Calculated properties

Within LC-ωPBE, defect chalcopyrite ZnGa2Se4 (I-4) (on the r2SCAN structure) is found to have a theoretical band gap of 7.0 eV. Measurements on it find a band gap of 2.2 eV (defect chalcopyrite, 298 K, approximate). Within CAM-B3LYP, Ag3VO4 (C2/c) (on the r2SCAN structure) is found to have a theoretical band gap of 5.1 eV. Within BEEF-vdW, tetragonal YAg2 (I4/mmm) is found to have a cell volume per atom of 22 Å3/atom. Within PBE, zircon-type DyVO4 is found to have a cell volume per atom of 14 Å3/atom. In the lab, it shows a volume of 13.34 Å³/atom (diffraction). orthorhombic LiBH4 (Pnma) was studied in RPBE (remark: it relaxed far from the starting structure), where its lattice constant a equals 8.662 Å, its b-axis length equals 4.493 Å and its lattice constant c equals 6.051 Å. Within rev-vdW-DF2, FeSi-type MnSi is found to have a net spin moment of 0.5 μB per atom. Measurements on it find a saturation moment per atom of 0.2 μB (B20, spontaneous moment per Mn; helimagnetic in zero field). rhombohedral B4C was studied in PBEsol, where its optical dielectric constant equals 8.38. Within MS2, perovskite SmCrO3 is found to have an enthalpy of formation of -3.0 eV per atom. monoclinic Ag2In2GeSe6 (Cc) was studied in BLYP, where its theoretical band gap equals 0.4 eV. Measurements on it find a band gap of 1.55 eV (300 K, optical absorption edge). Within HSE06, SnGeS3 (P21/c) (on the r2SCAN+rVV10 structure) is found to have a theoretical band gap of 2.2 eV. Measurements on SnGeS3 (P21/c) find a band gap of 2.23 eV. weissbergite (TlSbS2) (P-1) was studied in BEEF-vdW, where its lattice constant a equals 6.409 Å, its b-axis length equals 7.080 Å, its lattice constant c equals 12.176 Å, its unit cell angle ∠(b, c) equals 104.59 degrees, its lattice parameter β equals 96.69 degrees and its unit cell angle ∠(a, b) equals 108.91 degrees. Experimentally, it has a = 6.123, b = 6.293, c = 11.838 Å (on the paper's own axes). cubic NaClO3 (P213) was studied in PBE+D3 (remark: of the electrons alone, at long wavelengths), where its refractive index n equals 1.55 and its linear birefringence equals 0.000. When NaClO3 (P213) is measured, the refractive index is 1.515 (cubic, at 589 nm, 293 K).